C5H4ClNO3S (P21/c): theory against experiment

Volume: calculated: r2SCAN+rVV10 10.62 Å³/atom | expt.: 11.09 Å³/atom (293 K, diffraction)